Lu₄CuFe₃O₁₂ in P1̄ was studied in r2SCAN+U, where its total magnetic moment per atom equals 0.15 μB per atom.
CaSmCrO₄ in Cmc2₁ was studied in r2SCAN+U, where its V/N equals 12.3 Å^3/atom.
Within PBE, VNiB2 in Pnma is found to have a total magnetic moment per atom of 0.00 μB per atom.
Within r2SCAN+rVV10, Zr2N2Te in P63/mmc is found to have a total magnetic moment per atom of 0.00 μB per atom.
aluminium fluoride (AlF₃) in Cmmm was studied in r²SCAN, where its V/N equals 12.5 Å^3/atom. As measured, AlF3 (R-3c) has a volume of 10.92 Å³/atom (diffraction).
Within r2SCAN+rVV10, Ra₂SrI₆ in P3̄m1 is found to have a volumetric mass density of 5.09 g/cc, an energy above the lowest-energy combination of other phases of 49 meV atom⁻¹ and a cohesive energy of the solid of 3.54 eV atom⁻¹.
Li₂CrSiN₄ in I4̄ was studied in r²SCAN, where its volumetric mass density equals 2.99 g/cc, its energy above the lowest-energy combination of other phases equals 141 meV atom⁻¹ and its cohesive energy of the solid equals 4.60 eV atom⁻¹.
CaCo₂Ni₃ in P6/mmm was studied in r²SCAN, where its volumetric mass density equals 6.71 g/cc, its cohesive energy of the solid equals 4.19 eV atom⁻¹ and its total density of states (TDOS) at E_F equals 1.376 per eV per atom.
Within r2SCAN+D4, phase II phosphorus pentachloride is found to have a total magnetic moment per atom of 0.00 μB per atom.
Ba2SnSb2S6 in P-3 was studied in HSE06, where its theoretical energy gap equals 2.42 eV.
Within r2SCAN+rVV10, FeRhO₃ in R3̄ is found to have a V/N of 10.3 Å^3/atom.
CsKSnI6 in I-4 was studied in HSE06, where its theoretical E_g^dir equals 1.33 eV.
Ba₂NCl in R3̄m was studied in HSEsol, where its total magnetic moment per atom equals 0.00 μB per atom.
OsMoBr₆ in Pmm2 was studied in r2SCAN+U+rVV10, where its E_f equals -0.49 eV atom⁻¹.
Within diffusion Monte Carlo on cohesion (with LDA's fixed nodes), Ca₃AlAs₃ in Pnma is found to have a DMC cohesive energy of 3.73 eV atom⁻¹.
Within r2SCAN+rVV10, Na₂PbS₂ in Pbcn is found to have a volumetric mass density of 4.30 g/cc, an energy above the lowest-energy combination of other phases of 77 meV atom⁻¹ and a cohesive energy of the solid of 3.26 eV atom⁻¹.
LiCaSb in F-43m was studied in r²SCAN, where its V/N equals 24.7 Å^3/atom.
Li₅CSe₂ in C2/m was studied in r²SCAN, where its V/N equals 16.3 Å^3/atom.
Fe₂CoRhN in P4/mmm was studied in r²SCAN, where its V/N equals 11.1 Å^3/atom.
Na₂HgSnTe₄ in I4̄2m was studied in HSE06, where its E_f equals -0.54 eV atom⁻¹.
Within r²SCAN, Lu₃YAc₄O₁₂ in P1̄ is found to have a total magnetic moment per atom of 0.00 μB per atom.
NiTaTe2 in Pmna was studied in PBE, where its E_f equals -0.38 eV atom⁻¹.
Na3Co2AlO6 in P-3m1 was studied in r²SCAN, where its volumetric mass density equals 4.60 g/cc, its energy above the lowest-energy combination of other phases equals 10 meV atom⁻¹ and its cohesive energy of the solid equals 4.76 eV atom⁻¹.
Within PBE, potassium tetrafluoroferrate(III) (KFeF₄) in Cmc2₁ is found to have a volumetric mass density of 2.99 g/cc, an energy above the lowest-energy combination of other phases of 13 meV atom⁻¹ and a cohesive energy of the solid of 4.19 eV atom⁻¹.
Within r²SCAN, LaPdAuSn₂ in P4/nmm is found to have a volumetric mass density of 9.52 g/cc, a cohesive energy of the solid of 4.35 eV atom⁻¹ and a total density of states (TDOS) at E_F of 0.47 per eV per atom.
Within r²SCAN, La₂RhSn₄ in P1̄ is found to have a V/N of 26.9 Å^3/atom.
Within rev-vdW-DF2, LiGeP in R3̄m is found to have an E_f of -0.31 eV atom⁻¹.
Within r²SCAN, TmWIr6 in Fm-3m (remark: 4f moments left out) is found to have a total magnetic moment per atom of 0.00 μB per atom.
CsRbPt in Pnma was studied in PBE, where its E_f equals 0.00 eV atom⁻¹.
ScZrGe in Pnma was studied in r²SCAN, where its E_f equals -0.76 eV atom⁻¹.
Within r2SCAN+rVV10, Bi₂ZrS₄ in R3̄m is found to have a V/N of 24.0 Å^3/atom.
Zr₂V₃Ni in P6₃/mmc was studied in r²SCAN, where its V/N equals 15.8 Å^3/atom.